Calculated properties

Calculations on GePb4Sn3 (Cm) with GGA-PBE yield a density of states within about 0.2 eV of the Fermi level of 0.164 states/eV per atom.
Calculations on CdLi2Pd (Fm-3m) (same cell size and shape as Li2PdAg) with GGA-PBE yield a density of states within about 0.2 eV of the Fermi level of 0.323 states/eV per atom.
With vdW-DF-C09, we obtain for CHfN2Ti2 (Immm) (at 12 gigapascals) a density of states within about 0.2 eV of the Fermi level of 0.315 states/eV per atom.
With vdW-DF-cx, we obtain for Cr3GaO (Pm-3m) a calculated band gap of 0.00 eV.
With GGA-PBEsol, we obtain for GeSiZr (F222) an energy of formation of -0.64 eV/atom.
With PBEsol+D3, we obtain for α-SnO (P4/nmm) a density of states within about 0.2 eV of the Fermi level of 0.041 states/eV per atom.
Calculations on lonsdaleite silicon (uniaxial strain ε = +0.8% along [0001]) with rSCAN yield a calculated smallest direct gap of 1.433 eV. As measured, unstrained Si (Fd-3m) has a smallest direct gap of 3.3 eV (298 K).
Calculations on CoCuSi2 (Pmc21) (under biaxial strain of +2% in the (001) plane) with MACE-MPA-0 (machine-learned potential) yield a volume of 12.6 Å³/atom.
With GGA-PBEsol, we obtain for AuPdSn8 (C222) (uniaxial strain ε = -1.6% along [010]) a density of states within about 0.2 eV of the Fermi level of 0.373 states/eV per atom, an energy relative to the unstrained cell of 1.328 meV/atom and a uniaxial stress, positive in tension of -1.096 GPa.
Calculations on Al5BIn2N8 (P3m1) with PET-MAD-S 1.6 (machine-learned potential) yield an energy of formation of -0.98 eV/atom.
With HSE06@PBE, we obtain for cubic HfO2 (Fm-3m) a calculated band gap of 5.59 eV. Experimentally, HfO2 (phase not stated) has a band gap of 6.0 eV (gate oxide).
With SevenNet-l3i5 (machine-learned potential), we obtain for antifluorite Li2Se (Fm-3m) (+1.5% biaxial strain in the (110) plane) a volume of 19.0 Å³/atom. Experimentally, unstrained Li2Se (Fm-3m) has a volume of 18.05 Å³/atom (diffraction).
With GFN1-xTB (tight binding), we obtain for O8Ti3Zr (C222) (uniaxial strain ε = +3% along [001]) a volume of 10.9 Å³/atom.
Calculations on a 2D slab of calcium oxide with PW91 (remark: doubtful) yield a calculated smallest direct gap of 3.678 eV.
With bond-order (force field), we obtain for CdZn3Te4 (Amm2) a volume of 29.0 Å³/atom.
With SCAN, we obtain for NbTi (Pm-3m) (same cell size and shape as NbRu) a density of states within about 0.2 eV of the Fermi level of 1.661 states/eV per atom and a mean Fermi velocity of 4.507 10⁵ m/s.